DFT results

In experiments on MnCrO4 (Cmcm), the volume is 12.84 Å³/atom (298 K, diffraction). Within PBE+U, MnCrO4 (Cmcm) is found to have a volume of 13.6 Å3/atom.

Lu2Pt2Y (P42/mnm) was studied in r2SCAN meta-GGA, where its volume equals 22.6 Å3/atom.

As measured, K2AuP (Cmcm) has a volume of 27.90 Å³/atom (diffraction). Within DFT (PBE), K2AuP (Cmcm) is found to have a volume of 29.1 Å3/atom.

CoNi4B5 (Cmcm) was studied in r2SCAN meta-GGA, where its volume equals 7.8 Å3/atom.